Compound  Symmetry  System  experiment  Theory  Remark  Result
(100) rutile titanium dioxide surface  P4$_2$/mnm, tetragonal  11.5 Å film  TiO2 (P42/mnm): ionisation energy 8 eV ((110) face)  PBEsol  -  ionization energy 7.65 eV
monoclinic GeSiN$_2$O  Cc, monoclinic  -  -  PBE  -  mean separation ⟨d⟩ between germanium and its 4 closest neighbors 1.827 Å
orthorhombic Li$_8$SiGeO$_8$  Amm2, orthorhombic  -  -  rigid-ion Morse (force field)  -  volume 9.5 Å3/atom
(11$\bar{2}$0) rhombohedral B$_4$N$_2$AsP surface  R3m, rhombohedral  5.9 Å film  -  PBE  -  average nearest-neighbour interatomic distance 1.595 Å; slab thickness between the outermost nuclei 5.949 Å; minimum distance between any two atoms 1.442 Å
HfTiSn2S8  C2/m  neutral S vacancy (next to 2 Sn and 1 Ti), 24-atom cell  -  PBE  -  average outward relaxation of the first-neighbor shell around the defect 0.232 Å; maximum host-atom displacement Δr$_{max}$ 0.417 Å
Nb2W3Mo2  C2/m  (100) surface, 9.9 Å film  -  r²SCAN  -  electronic DOS in a window of about ±0.2 eV centered on the Fermi energy 0.707 states/eV per atom
WSSe  P-6m2  As substituting for Se, 1 in 8  -  PBE  doubtful: it includes the strain energy of another functional's geometry  ΔE$_{sub}$ 1.56 eV
tetragonal RuPdZnPb  P4mm, tetragonal  neutral antisite Pb on the Ru sublattice ($\mathrm{Pb_{Ru}}$), 32-atom cell, from the pure elements  -  r²SCAN  doubtful: it includes the strain energy of another functional's geometry  formation energy 1.79 eV
tetragonal Sr$_2$ZrTiO$_6$  P4/m, tetragonal  -  -  WC  doubtful: it includes the strain energy of another functional's geometry  formation enthalpy -3.29 eV atom⁻¹
(110) L10 CoNi surface  -  8.6 Å film  -  PBEsol  -  vacuum work function 4.89 eV
monoclinic ordered Cd$_{0.75}$Zn$_{0.25}$Se  Cm, monoclinic  -  -  HSE06@PBE  -  calculated E$_g$^dir 1.563 eV
rhombohedral cesium oxide (Cs$_2$O)  R$\bar{3}$m, rhombohedral  (11$\bar{2}$0) face, 6.4 Å film  -  r²SCAN  -  ionization energy 2.18 eV
Ag3In2BiO6  C2/m  (010) surface, 15.3 Å film  -  PET-OMAD-S (machine-learned potential)  -  surface energy σ 0.84 J/m²
alpha-tungsten monoboride  I4$_1$/amd, tetragonal  P-on-B substitution ($\mathrm{P_{B}}$), 12.5% P  -  PBE  -  electronic DOS in a window of about ±0.4 eV centered on the Fermi energy 0.374 states/eV per atom
(100) monoclinic TaW$_2$Si$_6$ surface  C2/m, monoclinic  4.0 Å film  -  r²SCAN  -  vacuum work function 4.67 eV
rhombohedral KTaS$_3$  R3m, rhombohedral  -  -  PBEsol  -  volume 22.6 Å3/atom
trigonal Te  P3121  (0001) surface, 11.9 Å film  -  PBE  -  surface energy σ 0.33 J/m²
CrBr3  R-3  sheet, 2 layers  -  r²SCAN+rVV10  -  ionization energy 6.91 eV
orthorhombic iron carbide (Fe$_3$C)  Pnma, orthorhombic  -  -  r²SCAN  -  electronic DOS in a window of about ±0.4 eV centered on the Fermi energy 0.581 states/eV per atom; spin polarization around the Fermi energy -39.70 %; highest spin magnetic moment among all atomic sites 2.444 Bohr magnetons
tetragonal magnesium ferrite (MgFe$_2$O$_4$)  I4$_1$/amd, tetragonal  neutral antisite Fe on the Mg sublattice ($\mathrm{Fe_{Mg}}$), 28-atom cell, from the pure elements  -  PBEsol  -  formation energy 2.86 eV
trigonal Ti$_2$NbAlC$_2$  P3m1, trigonal  W-on-Nb substitution ($\mathrm{W_{Nb}}$) (6-fold site), 1 in 8  -  r²SCAN  -  electronic DOS in a window of about ±0.4 eV centered on the Fermi energy 0.308 states/eV per atom
MgTiCu2  P4/mmm  -  -  PBE  -  net spin moment 0.12 Bohr magnetons per atom
orthorhombic NaLiCu$_2$Hf$_4$Se$_{10}$  Amm2, orthorhombic  -  -  PBE  -  volumetric mass density 6.315 g/cc; average nearest-neighbour interatomic distance 2.606 Å; lattice constant a 16.38 Å; b-axis length 3.795 Å; unit cell dimension c 14.05 Å; mean separation ⟨d⟩ between sodium and its 6 closest neighbors 3.118 Å
(110) tetragonal Fe$_2$CoPd surface  P4/mmm, tetragonal  7.6 Å film  -  PBE  doubtful  spin polarization around the Fermi energy -54.92 %
TaNbSe3  P21/m  (010) surface, 6.9 Å film  -  PBE  -  surface energy σ 0.73 J/m²
trigonal tin monophosphide (SnP)  P$\bar{3}$m1, trigonal  (11$\bar{2}$0) face, 8.3 Å film  -  PBE  -  surface energy σ 0.43 J/m²
cubic CaPt$_3$O$_4$  Pm$\bar{3}$n, cubic  -  -  LDA  -  electronic DOS in a window of about ±0.4 eV centered on the Fermi energy 0.213 states/eV per atom
trigonal CaCd$_2$P$_2$  P$\bar{3}$m1, trigonal  Na-on-Ca substitution ($\mathrm{Na_{Ca}}$), 1 in 6  -  PBEsol  -  lattice constant a 4.248 Å; unit cell dimension c 6.944 Å; average of the 6 shortest interatomic distances from the doping site 2.998 Å; ΔV$_{atom}$/V$_{atom}$ 0.040 %
Ti2S3Se  Cm  sheet, 2 layers  -  r²SCAN  doubtful  EA 5.88 eV
GaAlNP  P3m1  (11-20) surface, 6.9 Å film  -  PBEsol  -  surface energy σ 0.46 J/m²
tetragonal Ir$_2$Pd  I4/mmm, tetragonal  In-on-Pd substitution ($\mathrm{In_{Pd}}$), under -0.8% of biaxial strain in the (001) plane, 20% In  -  rev-vdW-DF2  -  electronic DOS in a window of about ±0.4 eV centered on the Fermi energy 1.076 states/eV per atom
trigonal WMoS$_3$Se  P3m1, trigonal  neutral antisite Mo on the W sublattice ($\mathrm{Mo_{W}}$), 24-atom cell, from the pure elements  -  PBE+D3(BJ)  -  formation energy -0.20 eV